DFT results

Within r²SCAN, KLiSn in I4/mmm is found to have a Re(ε) at 633 nm of 7.9 and an imaginary relative permittivity (2nk) at 633 nm of 6.7.

Within r²SCAN, the La-Pd-Al compound La2Pd3Al5 in Ibam is found to have an unscreened Drude plasma energy of 2.56 eV, a lowest principal unscreened plasma frequency of 2.07 eV, a first (lowest) plasmon energy of 13.23 eV, a negative of the ratio of the real to the imaginary part of the permittivity at 633 nm of 0.16, a percentage of solar radiation absorbed by an opaque slab of 42 % and a VLT (10 nm film) of 31 %.

Within r²SCAN, the magnesium molybdenum oxide MgMoO4 in Cmcm is found to have a bandgap (r2SCAN, SOC not included) of 4.33 eV. Measurements on MgMoO4 (C2/m) find an optical gap of 4.97 eV (the energy at which the edge's Urbach tails converge, from 100 to 500 K, by optical absorption, on a single crystal).

the zirconium tungsten boride Zr2WB6 in P6/mmm was studied in r²SCAN, where its magnetisation μ0M equals 0.064 T and its spin polarization P at the Fermi energy equals -7 %.

Within HSE06, the calcium silver bismuth antimonide Ca2Ag2BiSb in Pm is found to have a calculated minimum direct energy gap of 0.16 eV and a calculated Eg^SOC of 0.00 eV.

ZrAsH in P-6m2 was studied in r²SCAN, where its number of electrons in occupied 1s states per H atom equals 1.1 and its centre of gravity of the occupied H 1s states with respect to the Fermi energy equals -5.50 eV.

the iron ruthenium silicide FeRuSi2 in P4/mmm was studied in r²SCAN, where its shear modulus equals 106 GPa, its elastic modulus (E) equals 281 GPa, its Poisson's ratio equals 0.32, its ρ equals 7.79 g/cm³, its bulk modulus −V(∂P/∂V) equals 263 GPa and its universal anisotropy factor AU equals 0.93.

Within r²SCAN, the La-Y-Ir compound LaYIr in C2/m is found to have a reflectance (λ = 450 nm) of 45 %, a reflectance (λ = 550 nm) of 39 %, a reflectance (λ = 633 nm) of 45 % and a reflectance (λ = 650 nm) of 46 %.